{"compound": "Y₂UPuO₈", "space_group": "Pmmm, No. 47", "method": "r2SCAN", "calculated band-gap energy [eV]": 0.7}
{"compound": "FeOs₂O₈", "space_group": "P-3, No. 147", "method": "HSE06", "calculated band-gap energy [eV]": 0.0}
{"compound": "Rb2ThI5Cl", "space_group": "I4mm", "method": "HSE06", "calculated band-gap energy [eV]": 3.7}
{"compound": "RaGa2As2O7", "space_group": "R32", "method": "HSE06", "calculated band-gap energy [eV]": 5.5}
{"compound": "garnet-type Na₃Sc₂V₃O₁₂", "method": "HSE06", "calculated band-gap energy [eV]": 4.8}
{"compound": "VCl3", "space_group": "P-1", "method": "GW (G0W0@r2SCAN)", "calculated band-gap energy [eV]": 2.1, "measured": "VCl3 (R-3): band gap = 2.08 eV (film, 1 layer, 4.3 K, scanning tunnelling spectroscopy)"}
{"compound": "TlBe₂CrF₈", "space_group": "R-3, No. 148", "method": "HSE06", "calculated band-gap energy [eV]": 5.0}
{"compound": "KCa(NH₂)₃", "space_group": "P2₁/c, No. 14", "method": "r2SCAN", "calculated band-gap energy [eV]": 2.7}
{"compound": "Na3Ca3GaP4", "space_group": "P63mc", "method": "HSE06", "calculated band-gap energy [eV]": 1.5}
{"compound": "UZr4N5", "space_group": "I4/m", "method": "r2SCAN", "calculated band-gap energy [eV]": 0.0}
{"compound": "Zn₄B₆O₁₂Te", "space_group": "I-43m, No. 217", "method": "HSE06", "calculated band-gap energy [eV]": 6.0}
{"compound": "MgNb₄Ir₅", "space_group": "P4/mmm, No. 123", "method": "r2SCAN", "calculated band-gap energy [eV]": 0.0}
{"compound": "K₃YTh₂S₆", "space_group": "C2/m, No. 12", "method": "HSE06", "calculated band-gap energy [eV]": 0.0}
{"compound": "PuOF2", "space_group": "C2/c", "method": "HSE06", "calculated band-gap energy [eV]": 2.8}
{"compound": "RbTlAgBr₆", "space_group": "C2, No. 5", "method": "HSE06", "calculated band-gap energy [eV]": 1.2}
{"compound": "Rb3PaF8", "space_group": "I4/mmm", "method": "HSE06", "calculated band-gap energy [eV]": 6.8}
{"compound": "RbGa(HPO₃)₂", "space_group": "P6₃mc, No. 186", "method": "HSE06", "calculated band-gap energy [eV]": 6.5}
{"compound": "Rb₂HfH₆", "space_group": "Ama2, No. 40", "method": "HSE06", "calculated band-gap energy [eV]": 4.0}
{"compound": "CdZnTeSe", "space_group": "Cc, No. 9", "method": "GW (G0W0@r2SCAN)", "calculated band-gap energy [eV]": 2.0}
{"compound": "Na₃Y₃PtO₈", "space_group": "R-3m, No. 166", "method": "r2SCAN", "calculated band-gap energy [eV]": 2.2}
{"compound": "Hg3Bi4Sb2", "space_group": "P-1", "method": "HSE06", "calculated band-gap energy [eV]": 0.0}
{"compound": "Ag₃SiTe₄", "space_group": "Pmn2₁, No. 31", "method": "r2SCAN+rVV10", "calculated band-gap energy [eV]": 0.0}
{"compound": "ZrSe2Br2", "space_group": "C2/m", "method": "HSE06", "calculated band-gap energy [eV]": 1.9}
{"compound": "Rb₂MgSnTe₄", "space_group": "I-42m, No. 121", "method": "r2SCAN+rVV10", "calculated band-gap energy [eV]": 1.3}
{"compound": "C₁₂H₆O₄S₄", "space_group": "P2₁/c, No. 14", "method": "HSE06", "calculated band-gap energy [eV]": 1.7}
{"compound": "Rb₂Sb₄S₇", "space_group": "P-1, No. 2", "method": "HSE06", "calculated band-gap energy [eV]": 2.8}
{"compound": "NaLiZn₂H₆", "space_group": "C2/c, No. 15", "method": "r2SCAN", "calculated band-gap energy [eV]": 3.4}
{"compound": "Ta2Ru6C", "space_group": "Fm-3m", "method": "HSE06", "calculated band-gap energy [eV]": 0.0}
{"compound": "BaSrSb₃", "space_group": "Pnna, No. 52", "method": "r2SCAN+rVV10", "calculated band-gap energy [eV]": 0.0}
{"compound": "La₃Ni₃Ge₂", "space_group": "Cmcm, No. 63", "method": "r2SCAN", "calculated band-gap energy [eV]": 0.0}
{"compound": "Cs2MnFe(CN)6", "space_group": "Fm-3m", "method": "HSE06", "calculated band-gap energy [eV]": 4.8}
{"compound": "CuGaTiSe₃", "space_group": "Cmcm, No. 63", "method": "HSE06", "calculated band-gap energy [eV]": 0.3}